Calculated properties

DFT (PBE) predicts that AlOCl [F-43m, cubic] has an atomic volume of 16 Å³/atom. When AlOCl (Pmmn) is measured, the volume is 16.71 Å³/atom (diffraction).
r2SCAN+D4 gives Si2H5Cl3 [P-1, triclinic] a formation energy of -0.6 eV atom⁻¹.
r2SCAN+U predicts that AlV(BO3)2 [R-3, rhombohedral] has a bulk elastic modulus of 216 GPa.
DFT (PBEsol) gives CsNa2Pb2Cl7 [I4/mmm, tetragonal] a net magnetization of 0.0 μB/atom.
r2SCAN+rVV10 predicts that GaSiSe [R-3m, rhombohedral] has an atomic volume of 23 Å³/atom.
r2SCAN meta-GGA predicts that Dy2W3O12 [C2/c, monoclinic] (remark: 4f moments left out) has a net magnetization of 0.0 μB/atom.
r2SCAN+rVV10 gives ArNiF4 [P-1, triclinic] a density ρ of 3.18 g cm⁻³, an energy relative to the most stable decomposition products of 37 meV atom⁻¹ and a cohesive energy per atom of 2.73 eV atom⁻¹.
PBEsol+DMFT at 600 K with a fixed double counting gives ZrFeIr4 [I4/mmm, tetragonal] (double counting: fixed, kelvin: 600) a magnetic-ion contribution to the states at the poorer edge of the DMFT gap (0 if there is no gap or a wide band sets it) of 0.0 %.
r2SCAN meta-GGA gives La2CoGeSb [P4/nmm, tetragonal] a formation energy of -0.9 eV atom⁻¹.
BEEF-vdW gives BiMnO2(OH) [Cc, monoclinic] a largest local moment of 4.01 Bohr magnetons, a saturation magnetisation μ_0M_s of 0.00 T and a magnetic energy difference ΔE = E_other − E_FM (lowest-energy other order) of -54 meV per magnetic atom.
HSE06 hybrid DFT gives tetragonal perovskite CsAgF3 a net magnetization of 0.0 μB/atom.
r2SCAN, harmonic gives CsIO4 [I41/a] a lowest optical phonon frequency ω_opt(Γ) in r2SCAN (< 0 if imaginary) of 37 1/cm, a highest Γ-point phonon frequency without LO-TO splitting (r2SCAN) of 858 1/cm, an ω_min at cell-doubling q-points (r2SCAN, negative if imaginary) of 24 1/cm, a max. imag. phonon freq. (r2SCAN, listed as negative, 0 if none) of 0 1/cm, a phonon cutoff frequency from r2SCAN of 881 1/cm and an average phonon frequency ⟨ω⟩ calculated with r2SCAN of 305 1/cm.
r2SCAN+rVV10 gives Sr2Cu(OH)6 [P21/c, monoclinic] (remark: the magnetic order is undecided) a net magnetization of 0.1 μB/atom.
r2SCAN+rVV10 predicts that LiNdS2 [R-3m] has a formation energy of -2.1 eV atom⁻¹.
DFT (PBE) predicts that NaBiSe2 [Fd-3m, cubic] has an atomic volume of 28 Å³/atom.
r2SCAN meta-GGA predicts that Zr3Co [Cmcm] has an atomic volume of 20 Å³/atom. Experiment gives it a volume of 19.83 Å³/atom (diffraction).
r2SCAN+U predicts that VW2O6 [P42/mnm, tetragonal] has a net magnetization of 0.6 μB/atom.
DFT (PBE) gives Rb2LiGdBr6 [Fm-3m, cubic] a formation energy of -1.8 eV atom⁻¹.
r2SCAN meta-GGA predicts that calcium ferrite-type CaAl2O4 has a calculated band gap of 5.5 eV.
r2SCAN+D4 predicts that AuS2At [C2/m, monoclinic] has an atomic volume of 26 Å³/atom.
r2SCANh predicts that BaCdSe2 [I4/mcm, tetragonal] has a formation energy of -1.6 eV atom⁻¹.
r2SCAN+rVV10 gives Ag2HfCl6 [P-31c] a density ρ of 4.60 g cm⁻³ and a cohesive energy per atom of 3.83 eV atom⁻¹.
DFT (PBE) predicts that CsCuO [Cmcm, orthorhombic] has a calculated band gap of 1.2 eV.
r2SCAN meta-GGA predicts that Cu2NiSnS4 [C2, monoclinic] has a largest local moment of 1.21 Bohr magnetons, a saturation magnetisation μ_0M_s of 0.00 T, an abs((N_↑ − N_↓)/(N_↑ + N_↓)) at E_F of 0.0 % and a magnetic energy difference ΔE = E_other − E_FM (lowest-energy other order) of -36 meV per magnetic atom.